Computed values

rVV10 predicts that HfZrVSe6 [R3] (in the HfZrVS6 lattice) has an avg. NN distance r_NN of 2.564 angstrom and a mean distance between the selenium site and the 3 closest atoms of 2.612 angstrom. SevenNet-0 (machine-learned potential) predicts that manganese dioxide (MnO2) [Pnnm] has an average volume per atom of 10 A^3/atom. When MnO2 (P42/mnm) is measured, the volume is 9.26 Å³/atom (diffraction). GGA-PBEsol predicts that Sr2PtAuGa12 [I4/mmm] has a formation energy per atom of -0.5 eV per atom. optPBE-vdW gives AgSb [Cmcm] an average volume per atom of 24 A^3/atom. PBEsol+DMFT predicts that HfZrCo2Ni2Zn2 [P-4m2] has a long-time d-shell moment in the paramagnet (maximum over sites) of 0.317 Bohr magnetons, a largest instantaneous d-electron local moment of 1.416 Bohr magnetons and a ratio of the quasiparticle effective mass to the band mass of 1.396. mBEEF predicts that HgTaNi2 [P4/mmm] has an average DOS within approximately ±0.2 eV of the Fermi level of 0.403 states/eV per atom and an average Fermi velocity of 4.445 10⁵ m/s. GGA-PBEsol gives TaFe2Al [P4/mmm] an average volume per atom of 13 A^3/atom. rVV10 gives CClN [P4/nmm] (remark: doubtful) a direction-averaged hole mass m_h (harmonic mean) of 3.853 mₑ. GGA-PBEsol predicts that PbRhF6 [R-3m] has a magnetic moment of 0.1 μB/atom. PET-OMat-S (machine-learned potential) predicts that NbAu4 [R-3m] has a formation energy per atom of 0.0 eV per atom. BEEF-vdW predicts that Co3PtGe4 [C2/m] has an average DOS within approximately ±0.2 eV of the Fermi level of 0.480 states/eV per atom. GFN1-xTB (tight binding) gives Nb8Re [I4/mmm] a lowest q = 0 optical phonon frequency ν_opt (minus sign if imaginary) of 69.31 1/cm.